Calculated properties

HfZr₃Al₂C₂ (P3m1) by DFT-PBEsol => cell length a 3.278 angstrom, c 14.46 angstrom, volumetric mass density 6.542 g/cm3, mean nearest-neighbour (NN) spacing 2.454 angstrom
ε-iron monosilicide (P2₁3), at 8 GPa by DFT-PBEsol => cell length a 4.361 angstrom, volumetric mass density 6.722 g/cm3, mean nearest-neighbour (NN) spacing 2.242 angstrom, minimum first-shell coordination distance d_min of Fe 2.242 angstrom, maximum distance from Fe to its first-shell neighbors 2.676 angstrom, ΔV/V -3.046 %; vs expt.: FeSi (P213) at ambient pressure: a = 4.483 Å, density = 6.1 g/cm³
Co₂HfSi₂ (I4/mmm) by DFT-PBEsol => cell length a 3.689 angstrom, c 9.523 angstrom, volumetric mass density 9.034 g/cm3, mean nearest-neighbour (NN) spacing 2.342 angstrom, mean interatomic distance between hafnium and its 16 nearest neighbouring atoms 2.932 angstrom
rock-salt lead sulfide by DFT-PBEsol => cell length a 5.908 angstrom, volumetric mass density 7.707 g/cm3, mean nearest-neighbour (NN) spacing 2.954 angstrom, mean interatomic distance between sulfur and its 6 nearest neighbouring atoms 2.954 angstrom; vs expt.: a = 5.94 Å (300 K), density = 7.6 g/cm³ (cubic, 298 K)
zinc aluminate spinel (Fd3̄m), at 3 GPa by DFT-PBEsol => cell length a 8.060 angstrom, volumetric mass density 4.652 g/cm3, mean nearest-neighbour (NN) spacing 1.914 angstrom, minimum first-shell coordination distance d_min of Al 1.910 angstrom, maximum distance from Al to its first-shell neighbors 1.910 angstrom, ΔV/V -1.421 %; vs expt.: ZnAl2O4 (gahnite, Fd-3m) at ambient pressure: density = 4.55 g/cm³; ZnAl2O4 (spinel, Fd-3m) at ambient pressure: a = 8.09 Å
Ti₂InC MAX phase by DFT-PBEsol => cell length a 3.108 angstrom, c 14.03 angstrom, volumetric mass density 6.298 g/cm3, mean nearest-neighbour (NN) spacing 2.330 angstrom; vs expt.: a = 3.134, c = 14.077 Å (polycrystal, X-ray diffraction), density = 6.2 g/cm³ (theoretical density from lattice parameters)
GaAlP₂ (P3m1), -1% biaxial strain in the (0001) plane by DFT-PBEsol => cell length a 3.808 angstrom, c 6.363 angstrom, volumetric mass density 3.296 g/cm3, mean nearest-neighbour (NN) spacing 2.345 angstrom, minimum first-shell coordination distance d_min of Al 2.344 angstrom, maximum distance from Al to its first-shell neighbors 2.373 angstrom
C54-titanium disilicide, -1.5% uniaxial strain along [010] by DFT-PBEsol => cell length a 4.764 angstrom, b-axis lattice constant 8.055 angstrom, c 8.513 angstrom, volumetric mass density 4.231 g/cm3, mean nearest-neighbour (NN) spacing 2.523 angstrom, minimum first-shell coordination distance d_min of Si 2.516 angstrom; vs expt.: TiSi2 (Fddd): a = 4.8, b = 8.268, c = 8.552 Å (diffraction, on the paper's own axes); unstrained TiSi2 (Fddd): density = 4 g/cm³ (300 K)
Si₂GeSn (Pmm2) by DFT-PBEsol => cell length a 4.052 angstrom, b-axis lattice constant 4.074 angstrom, c 5.779 angstrom, volumetric mass density 4.309 g/cm3, mean nearest-neighbour (NN) spacing 2.446 angstrom, minimum first-shell coordination distance d_min of Ge 2.430 angstrom
rock-salt barium oxide by DFT-PBEsol => cell length a 5.489 angstrom, volumetric mass density 6.158 g/cm3, mean nearest-neighbour (NN) spacing 2.745 angstrom, minimum first-shell coordination distance d_min of Ba 2.745 angstrom, maximum distance from Ba to its first-shell neighbors 2.745 angstrom; vs expt.: a = 5.523 Å (face-centred cubic), density = 5.992 g/cm³ (rock salt, 298 K, X-ray density)
MgZnO₂ (R3m), +0.75% biaxial strain in the (0001) plane by DFT-PBEsol => cell length a 3.255 angstrom, c 15.60 angstrom, volumetric mass density 4.234 g/cm3, mean nearest-neighbour (NN) spacing 1.973 angstrom, minimum first-shell coordination distance d_min of Zn 1.971 angstrom, maximum distance from Zn to its first-shell neighbors 1.990 angstrom
C15 TaV₂ (Fd3̄m), at 4 GPa by DFT-PBEsol => cell length a 7.008 angstrom, volumetric mass density 10.92 g/cm3, mean nearest-neighbour (NN) spacing 2.620 angstrom, minimum first-shell coordination distance d_min of Ta 2.905 angstrom, maximum distance from Ta to its first-shell neighbors 3.035 angstrom, ΔV/V -1.809 %; vs expt.: TaV2 (Fd-3m) at ambient pressure: a = 7.16 Å (diffraction)